We ran DFT (PBEsol) on orthorhombic In1 Sc1 Zr4 in #65 and found that its length of lattice vector a is 4.372 Å, its cell parameter along the b axis is 14.12 Å, its c-axis length is 4.280 Å, its calculated density is 6.596 g/cm³ and its mean nearest-neighbor separation is 3.059 Å. We ran DFT (r2SCAN) on trigonal Ba3 O9 Pb1 Zr2 in #164 (-1.5% biaxial strain in the (0001) plane) and found that its length of lattice vector a is 5.890 Å, its c-axis length is 7.411 Å, its calculated density is 7.052 g/cm³, its mean nearest-neighbor separation is 2.256 Å, its shortest O–X distance (X in the first shell) is 2.075 Å and its longest O bond length in the first coordination shell is 2.142 Å. When Y3ScO6 in R-3 is calculated with hybrid DFT (HSE06), the length of lattice vector a is 9.419 Å, the c-axis length is 10.95 Å, the calculated density is 4.826 g/cm³, the mean nearest-neighbor separation is 2.148 Å and the average distance between Y and its 6 nearest neighbours is 2.279 Å. When monoclinic Lu1 O4 W1 in #13 is calculated with DFT (r2SCAN), the length of lattice vector a is 5.049 Å, the cell parameter along the b axis is 5.501 Å, the c-axis length is 5.142 Å, the calculated density is 9.927 g/cm³, the mean nearest-neighbor separation is 1.955 Å and the lattice angle β of the conventional cell is 97.93 °. When monoclinic As2Se3 in P21/c is calculated with r²SCAN+D3(BJ), the length of lattice vector a is 4.340 Å, the cell parameter along the b axis is 9.996 Å, the c-axis length is 12.78 Å, the calculated density is 4.908 g/cm³, the mean nearest-neighbor separation is 2.406 Å and the lattice angle β of the conventional cell is 109.3 °. As measured, As2Se3 (P21/c) has a = 4.284 Å (X-ray diffraction, on the paper's own axes) and a density of 4.85 g/cm³ (monoclinic, single crystal, 293 K). We ran DFT (r2SCAN) on rhombohedral cadmium selenide (CdSe) in #160 and found that its length of lattice vector a is 4.339 Å, its c-axis length is 63.72 Å, its calculated density is 5.507 g/cm³ and its mean nearest-neighbor separation is 2.656 Å. Experimentally, CdSe (P63mc) has a density of 5.66 g/cm³. We ran DFT (r2SCAN) on hexagonal La2O3 in P-3m1 and found that its length of lattice vector a is 3.931 Å, its c-axis length is 6.120 Å, its calculated density is 6.606 g/cm³, its mean nearest-neighbor separation is 2.435 Å and its shortest La nearest-neighbor distance is 2.363 Å. Measurements on it find a = 3.94, c = 6.14 Å (D5_2 type) and a density of 6.58 g/cm³. When monoclinic ordered AlSb<sub>0.6</sub>As<sub>0.4</sub> in #8 is calculated with hybrid DFT (HSE06), the length of lattice vector a is 13.98 Å, the cell parameter along the b axis is 4.225 Å, the c-axis length is 10.35 Å, the calculated density is 4.054 g/cm³, the mean nearest-neighbor separation is 2.547 Å and the lattice angle β of the conventional cell is 119.5 °. We ran DFT (r2SCAN) on tetragonal Hf1 Pd2 Pt1 in #123 and found that its length of lattice vector a is 3.966 Å, its c-axis length is 4.028 Å, its calculated density is 15.37 g/cm³ and its mean nearest-neighbor separation is 2.805 Å. When rhombohedral ordered In<sub>0.25</sub>Ga<sub>0.75</sub>Te<sub>0.5</sub>Se<sub>0.5</sub> in #160 (+0.5% biaxial strain in the (0001) plane) is calculated with r²SCAN+D3(BJ), the length of lattice vector a is 3.994 Å, the c-axis length is 49.91 Å, the calculated density is 5.325 g/cm³, the mean nearest-neighbor separation is 2.561 Å, the shortest Se–X distance (X in the first shell) is 2.532 Å and the longest Se bond length in the first coordination shell is 2.535 Å. We ran DFT (r2SCAN) on LiMoOsAl in F-43m and found that its length of lattice vector a is 6.039 Å, its calculated density is 9.655 g/cm³ and its mean nearest-neighbor separation is 2.615 Å. We ran DFT (r2SCAN) on monoclinic Nb1 O6 Sc1 Sr2 in #12 and found that its length of lattice vector a is 9.851 Å, its cell parameter along the b axis is 5.699 Å, its c-axis length is 5.731 Å, its calculated density is 5.184 g/cm³, its mean nearest-neighbor separation is 2.105 Å and its lattice angle β of the conventional cell is 125.5 °. When YBiO4 in P2/c is calculated with DFT (r2SCAN), the length of lattice vector a is 5.253 Å, the cell parameter along the b axis is 5.511 Å, the c-axis length is 5.468 Å, the calculated density is 7.616 g/cm³, the mean nearest-neighbor separation is 2.091 Å and the lattice angle β of the conventional cell is 94.50 °. When tetragonal Cd2 Se4 Sn1 in #121 is calculated with DFT (r2SCAN), the length of lattice vector a is 6.104 Å, the c-axis length is 11.28 Å, the calculated density is 5.213 g/cm³, the mean nearest-neighbor separation is 2.581 Å and the average distance between Se and its 3 nearest neighbours is 2.624 Å. When MnP-type nickel germanide is calculated with DFT (r2SCAN), the length of lattice vector a is 5.282 Å, the cell parameter along the b axis is 3.466 Å, the c-axis length is 5.809 Å, the calculated density is 8.201 g/cm³, the mean nearest-neighbor separation is 2.324 Å and the shortest Ge–X distance (X in the first shell) is 2.324 Å. When it is measured, a = 5.381, b = 3.428, c = 5.811 Å (diffraction, on the paper's own axes). When orthorhombic Al1 Ga2 N2 P1 in #44 (+1.6% biaxial strain in the (001) plane) is calculated with DFT (PBEsol), the length of lattice vector a is 3.439 Å, the cell parameter along the b axis is 10.30 Å, the c-axis length is 4.697 Å, the calculated density is 4.498 g/cm³, the mean nearest-neighbor separation is 1.999 Å and the shortest P–X distance (X in the first shell) is 2.292 Å. We ran DFT (r2SCAN) on orthorhombic yttrium indium oxide (YInO<sub>3</sub>) in #62 (-0.8% biaxial strain in the (010) plane) and found that its length of lattice vector a is 5.761 Å, its cell parameter along the b axis is 8.211 Å, its c-axis length is 5.440 Å, its calculated density is 6.497 g/cm³, its mean nearest-neighbor separation is 2.160 Å and its shortest In–X distance (X in the first shell) is 2.121 Å. When NbSn2 in I4/mcm is calculated with DFT (r2SCAN), the length of lattice vector a is 6.954 Å, the c-axis length is 5.575 Å, the calculated density is 8.138 g/cm³ and the mean nearest-neighbor separation is 2.903 Å. Experiment gives NbSn2 (Fddd) a density of 8.08 g/cm³. We ran DFT (r2SCAN) on delafossite AgAlO2 in R-3m and found that its length of lattice vector a is 2.879 Å, its c-axis length is 18.38 Å, its calculated density is 6.299 g/cm³, its mean nearest-neighbor separation is 1.965 Å and its average distance between Ag and its 2 nearest neighbours is 2.110 Å. In experiments on AgAlO2 (R-3m), a = 2.89, c = 18.27 Å. When chalcopyrite silver thiogallate in #122 is calculated with hybrid DFT (HSE06), the length of lattice vector a is 5.770 Å, the c-axis length is 10.46 Å, the calculated density is 4.609 g/cm³, the mean nearest-neighbor separation is 2.361 Å, the shortest S–X distance (X in the first shell) is 2.291 Å and the longest S bond length in the first coordination shell is 2.570 Å. When it is measured, a = 5.757 Å and the density is 4.72 g/cm³ (chalcopyrite, X-ray). When hexagonal Hf1 Ni1 P1 in #187 is calculated with DFT (r2SCAN), the length of lattice vector a is 3.722 Å, the c-axis length is 3.586 Å, the calculated density is 10.35 g/cm³ and the mean nearest-neighbor separation is 2.365 Å. When tetragonal Al2 Co3 W1 in #123 is calculated with DFT (PBEsol), the length of lattice vector a is 2.735 Å, the c-axis length is 9.365 Å, the calculated density is 9.825 g/cm³, the mean nearest-neighbor separation is 2.457 Å and the average distance between Al and its 8 nearest neighbours is 2.428 Å. When trigonal F6 Sr1 Zn2 in #162 is calculated with hybrid DFT (HSE06), the length of lattice vector a is 5.349 Å, the c-axis length is 5.219 Å, the calculated density is 4.268 g/cm³, the mean nearest-neighbor separation is 2.086 Å and the average distance between Zn and its 6 nearest neighbours is 2.040 Å. We ran DFT (r2SCAN) on tetragonal Ir1 Mg1 Pt1 Ti1 in #119 and found that its length of lattice vector a is 4.165 Å, its c-axis length is 6.921 Å, its calculated density is 12.71 g/cm³ and its mean nearest-neighbor separation is 2.708 Å.